Simulation summary

| compound | space group | functional | cell volume per atom [Å³/atom] | experimental value |
|---|---|---|---|---|
| PbGa2O5 | Cmcm | r²SCAN | 12 | - |
| LuSi2 | P6/mmm, hexagonal | r²SCAN | 18 | volume 16.31 Å³/atom (diffraction) |
| MoO4Sc | C2/m, monoclinic | r²SCAN | 11 | - |
| BaO6V2 | C222, orthorhombic | r2SCAN+rVV10 | 15 | - |